Simulation summary

We ran r2SCAN on the ScNi2Al (110) surface (Fm-3m, No. 225) (4.2 Å film) (remark: doubtful) and found that its electronic density of states near the Fermi level (within about 0.2 eV) is 0.615 states/eV per atom.
We ran LDA on the NbIrIn (10-10) surface (P-62m, No. 189) (13.3 Å film) and found that its electronic density of states near the Fermi level (within about 0.2 eV) is 0.579 states/eV per atom.
When the Mg2Au2Ag (101) surface (P4/mbm, No. 127) (11.9 Å film) is calculated with PBEsol, the electronic density of states near the Fermi level (within about 0.2 eV) is 0.334 states/eV per atom.
When the SrLa2 (10-11) surface (P-3m1, No. 164) (9.3 Å film) is calculated with r2SCAN, the electronic density of states near the Fermi level (within about 0.2 eV) is 1.647 states/eV per atom.
We ran PBEsol on a (001)-oriented film of Ni4S (about 10 Å thick) and found that its electronic density of states near the Fermi level (within about 0.2 eV) is 1.230 states/eV per atom.
When CaRuNiGa2 (I-4m2, No. 119) is calculated with LDA, the electronic density of states near the Fermi level (within about 0.2 eV) is 0.323 states/eV per atom.
We ran LDA on a (001)-oriented film of Ta3Mo4 (about 11 Å thick ({100} on the underlying cubic axes), with Nb for the outermost Mo) and found that its electronic density of states near the Fermi level (within about 0.2 eV) is 1.145 states/eV per atom.
We ran PBEsol on NiAuZn3 (P21/m, No. 11) and found that its electronic density of states near the Fermi level (within about 0.2 eV) is 0.296 states/eV per atom, its modulus of rigidity (Hill average) is 34.93 GPa, its isotropic Young's modulus in the Voigt–Reuss–Hill (VRH) scheme is 96.72 GPa, its Poisson's ratio νH in the Hill approximation is 0.385, its aggregate compressional wave velocity VP is 4.098 km/s and its polycrystalline shear wave velocity is 1.775 km/s.
When a (101) film of LaY2Sc2 (about 12 Å thick (on the ordered crystal's own axes), with Hf for the outermost Sc) is calculated with BEEF-vdW, the electronic density of states near the Fermi level (within about 0.2 eV) is 1.670 states/eV per atom.
When the Pt3Pd2Ga (010) surface (C2/m, No. 12) (12.5 Å film) is calculated with HISS, the electronic density of states near the Fermi level (within about 0.2 eV) is 0.638 states/eV per atom.
When the Zr5CN4 (010) surface (Immm, No. 71) (6.9 Å film) is calculated with AM05 (remark: doubtful), the electronic density of states near the Fermi level (within about 0.2 eV) is 0.258 states/eV per atom.
When MnRu2Sn (Fm-3m) is measured, the ordered moment is 3.4 μB (for Mn, 15 K, neutron powder diffraction). We ran r2SCAN+rVV10 on L21 MnRu2Sn (remark: not the ground state) and found that its electronic density of states near the Fermi level (within about 0.2 eV) is 0.773 states/eV per atom, its mean Fermi speed is 3.106 10⁵ m/s, its spin polarization ratio near the Fermi energy is 84.40 % and its maximum site-projected spin moment is 3.575 Bohr magnetons.